DFT results

We ran PBE on Li8TaO6 (space group R-3) and found that its theoretical density is 4.156 g/cm3, its mean nearest-neighbour distance is 1.936 Å, its a-axis length is 5.450 Å, its lattice constant c is 15.49 Å and its ⟨d⟩ from the Ta site to its 6 NNs is 2.092 Å.
When Ga2NAs (space group R3m) is calculated with PBEsol, the theoretical density is 5.679 g/cm3, the mean nearest-neighbour distance is 2.091 Å, the a-axis length is 3.575 Å, the lattice constant c is 18.10 Å and the ⟨d⟩ from the N site to its 4 NNs is 2.082 Å.
We ran PBE on InBN2 (space group R3m) and found that its theoretical density is 5.923 g/cm3, its mean nearest-neighbour distance is 1.713 Å, its a-axis length is 3.091 Å, its lattice constant c is 15.61 Å and its ⟨d⟩ from the In site to its 4 NNs is 2.099 Å.
When GeBiSbSe4 (space group R3m) is calculated with rev-vdW-DF2, the theoretical density is 6.736 g/cm3, the mean nearest-neighbour distance is 2.804 Å, the a-axis length is 4.003 Å, the lattice constant c is 38.34 Å and the mean first-shell distance at the Se site is 2.882 Å.
We ran PBEsol on ε-Fe and found that its theoretical density is 9.462 g/cm3, its mean nearest-neighbour distance is 2.377 Å, its a-axis length is 2.428 Å, its lattice constant c is 3.840 Å and its ⟨d⟩ from the Fe site to its 12 NNs is 2.402 Å. Experimentally, Fe (α, Im-3m) has a density of 7.87 g/cm³.
When ordered Al0.75In0.25N (space group I4/mmm) is calculated with PBEsol, the theoretical density is 5.484 g/cm3, the mean nearest-neighbour distance is 2.046 Å, the a-axis length is 4.265 Å, the lattice constant c is 8.383 Å and the ⟨d⟩ from the Al site to its 6 NNs is 2.106 Å.
When HfSn3O8 (space group P2) is calculated with PBE, the theoretical density is 7.396 g/cm3, the mean nearest-neighbour distance is 2.059 Å, the a-axis length is 4.845 Å, the lattice parameter b is 5.807 Å, the lattice constant c is 5.287 Å and the cell angle beta (conventional cell) is 90.65 °.
When Ba2Hf2P3Br3 (space group P-6m2) is calculated with PBEsol, the theoretical density is 6.076 g/cm3, the mean nearest-neighbour distance is 2.790 Å, the a-axis length is 6.922 Å, the lattice constant c is 6.352 Å and the ⟨d⟩ from the Br site to its 2 NNs is 2.776 Å.
We ran PBEsol on Mo4N3 (space group I4/mmm) and found that its theoretical density is 9.386 g/cm3, its mean nearest-neighbour distance is 2.109 Å, its a-axis length is 4.234 Å, its lattice constant c is 8.406 Å and its mean first-shell distance at the Mo site is 2.125 Å.
We ran PBEsol on HfCoNiSi2 (space group I-4m2) and found that its theoretical density is 8.942 g/cm3 and its mean nearest-neighbour distance is 2.356 Å.
We ran PBEsol on PbNbO3 (space group Pm-3m) and found that its theoretical density is 8.823 g/cm3, its mean nearest-neighbour distance is 2.183 Å, its a-axis length is 4.031 Å and its ⟨d⟩ from the Pb site to its 12 NNs is 2.851 Å.
We ran PBE+D3(BJ) on InB5N6 (space group P-6m2) and found that its theoretical density is 3.105 g/cm3, its mean nearest-neighbour distance is 1.628 Å, its a-axis length is 2.820 Å, its lattice constant c is 19.65 Å and its ⟨d⟩ from the In site to its 3 NNs is 1.628 Å.
When Zr3Ag3Au2 (space group Pmm2) is calculated with PBEsol, the theoretical density is 11.14 g/cm3, the mean nearest-neighbour distance is 2.876 Å, the a-axis length is 4.820 Å, the lattice parameter b is 5.798 Å, the lattice constant c is 5.286 Å and the ⟨d⟩ from the Au site to its 12 NNs is 2.959 Å.
When GeHf5N8 (space group I-4) is calculated with LDA, the theoretical density is 10.31 g/cm3, the mean nearest-neighbour distance is 1.963 Å, the a-axis length is 7.309 Å, the lattice constant c is 6.498 Å and the ⟨d⟩ from the Hf site to its 4 NNs is 2.092 Å.
When L12 Mg3In (space group Pm-3m) is calculated with PBEsol, the theoretical density is 3.533 g/cm3, the mean nearest-neighbour distance is 3.148 Å, the a-axis length is 4.452 Å and the ⟨d⟩ from the Mg site to its 12 NNs is 3.148 Å.
We ran PBE on VWO5 (space group I4mm) and found that its theoretical density is 4.418 g/cm3, its mean nearest-neighbour distance is 1.831 Å, its a-axis length is 5.130 Å, its lattice constant c is 8.993 Å and its ⟨d⟩ from the V site to its 5 NNs is 1.836 Å.
When ordered In0.2Ga0.8As (space group R3m) is calculated with PBE, the theoretical density is 5.129 g/cm3, the mean nearest-neighbour distance is 2.501 Å, the a-axis length is 4.126 Å, the lattice constant c is 50.63 Å and the ⟨d⟩ from the As site to its 4 NNs is 2.529 Å.
When monoclinic InSe (space group C2/m) is calculated with PBE+D3(BJ), the theoretical density is 6.253 g/cm3, the mean nearest-neighbour distance is 2.683 Å, the a-axis length is 11.85 Å, the lattice parameter b is 4.126 Å, the lattice constant c is 4.503 Å and the cell angle beta (conventional cell) is 110.8 °. Experiment gives InSe (phase not stated) a density of 5.55 g/cm³.
When AlGaAs2 (space group Cm) (Cm order with 56% unlike pairs) is calculated with PBEsol, the theoretical density is 4.451 g/cm3, the mean nearest-neighbour distance is 2.458 Å, the a-axis length is 14.91 Å, the lattice parameter b is 4.015 Å, the lattice constant c is 9.579 Å and the cell angle beta (conventional cell) is 105.8 °.
We ran r2SCAN on ordered CaZr0.5Hf0.5O3 (space group Fm-3m) and found that its theoretical density is 5.404 g/cm3, its mean nearest-neighbour distance is 2.209 Å, its a-axis length is 8.183 Å and its ⟨d⟩ from the Ca site to its 12 NNs is 2.893 Å.
We ran PBE+D3(BJ) on CaMgPCl (space group R3m) and found that its theoretical density is 2.413 g/cm3, its mean nearest-neighbour distance is 2.681 Å, its a-axis length is 4.023 Å, its lattice constant c is 19.27 Å and its ⟨d⟩ from the Cl site to its 6 NNs is 3.022 Å.
When MgSn4S3Se2 (space group Cm) is calculated with PBE, the theoretical density is 4.948 g/cm3, the mean nearest-neighbour distance is 2.742 Å, the a-axis length is 13.74 Å, the lattice parameter b is 4.116 Å, the lattice constant c is 10.30 Å and the cell angle beta (conventional cell) is 119.8 °.
We ran PBEsol on Lu4PtCd (space group F-43m) and found that its theoretical density is 11.72 g/cm3, its mean nearest-neighbour distance is 2.904 Å, its a-axis length is 13.17 Å and its ⟨d⟩ from the Pt site to its 6 NNs is 2.765 Å. In the lab, Lu4PtCd (F-43m) shows a = 13.34 Å (Guinier powder X-ray diffraction).
We ran LDA on Bi2Ru2O7 pyrochlore (-0.5% biaxial strain in the (001) plane) and found that its theoretical density is 9.274 g/cm3, its mean nearest-neighbour distance is 2.028 Å, its min. Bi–1NN distance is 2.200 Å and its longest Bi–X distance (X = first-shell neighbor) is 2.200 Å.